Calculations on CaAu2 [P6/mmm] with r2SCAN yield a volume of 22.6 Å³ per atom. Experimentally, CaAu2 (Imma) has a volume of 21.88 Å³/atom (diffraction). With r2SCAN, we obtain for orthorhombic AgAuS [Fddd] a volume of 21.1 Å³ per atom. With r2SCAN, we obtain for rhombohedral Pd3Te2 [R32] a volume of 21.5 Å³ per atom. Calculations on PdGa5 [I4/mcm] with PBEsol yield a volume of 16.9 Å³ per atom. In the lab, PdGa5 (I4/mcm) shows a volume of 17.33 Å³/atom (diffraction). Calculations on cubic CsSnBr3 [Pm-3m] with r2SCAN yield a volume of 39.6 Å³ per atom. Calculations on hexagonal CaHf2N3 [P63/mmc] with PBEsol yield a volume of 12.4 Å³ per atom. With r2SCAN+rVV10, we obtain for monoclinic CuSi2P3 [Cc] a volume of 17.7 Å³ per atom. With r2SCAN, we obtain for hexagonal Sr2PdTiO6 [P-62c] a volume of 12.3 Å³ per atom. With r2SCAN, we obtain for rhombohedral Li5As2 [R-3m] a volume of 16.0 Å³ per atom. With r2SCAN, we obtain for monoclinic Cs2SrSb2O7 [C2/c] a volume of 20.6 Å³ per atom. With r2SCAN, we obtain for hexagonal Ti3Tc2Si3C [P63/mcm] a volume of 13.1 Å³ per atom. Calculations on trigonal Li2CeI6 [P-31m] with r2SCAN+rVV10 yield a volume of 36.0 Å³ per atom. Calculations on CsMg2InBr6 [P-6m2] with r2SCAN yield a volume of 31.6 Å³ per atom. Calculations on cubic PtCd4 [Im-3m] with PBEsol yield a volume of 23.6 Å³ per atom. With r2SCAN+rVV10, we obtain for orthorhombic TlF [Pmmn] a volume of 21.4 Å³ per atom. Experiment gives TlF (Pma2) a volume of 21.63 Å³/atom (diffraction). With r2SCAN, we obtain for rhombohedral KNb(BO3)2 [R-3] a volume of 12.5 Å³ per atom. With r2SCAN+rVV10, we obtain for MnGe3Te4 [Pm] a volume of 26.1 Å³ per atom. With r2SCAN+rVV10, we obtain for orthorhombic NaLiZnBr4 [Pna21] a volume of 29.0 Å³ per atom. Calculations on monoclinic Li2PtP2 [P21/c] with r2SCAN+rVV10 yield a volume of 15.0 Å³ per atom. Calculations on tetragonal TlSn2I5 [I4/mcm] with r2SCAN+rVV10 yield a volume of 36.9 Å³ per atom. With r2SCAN+rVV10, we obtain for monoclinic LiBeSnF7 [P21/c] a volume of 16.0 Å³ per atom. Calculations on trigonal Li2PbSe2 [P-3m1] with r2SCAN yield a volume of 22.9 Å³ per atom. Calculations on LaSn2Bi [P4/mmm] with r2SCAN yield a volume of 29.1 Å³ per atom. Calculations on orthorhombic PbLuCuSe3 [Cmcm] with HSE06 yield a volume of 23.7 Å³ per atom. Calculations on tetragonal FeCoAl2 [P4/mmm] with r2SCAN yield a volume of 11.9 Å³ per atom. With r2SCAN+rVV10, we obtain for BiSeCl [Pnma] a volume of 27.0 Å³ per atom. Calculations on TaNb5As4Se10 [I4mm] with HSE06 yield a volume of 18.8 Å³ per atom. Calculations on tetragonal Li5Si3B5O16 [P-4] with r2SCAN yield a volume of 8.8 Å³ per atom. Calculations on Li3Ni4FeO8 [I4/mmm] with r2SCAN+U yield a volume of 8.6 Å³ per atom. With r2SCAN, we obtain for rhombohedral Zn3Si2S3 [R3m] a volume of 20.1 Å³ per atom. With r2SCAN, we obtain for hexagonal BaNiP [P-6m2] a volume of 22.0 Å³ per atom. Calculations on tetragonal BaSrZnN2 [P4/mmm] with r2SCAN+rVV10 yield a volume of 20.6 Å³ per atom.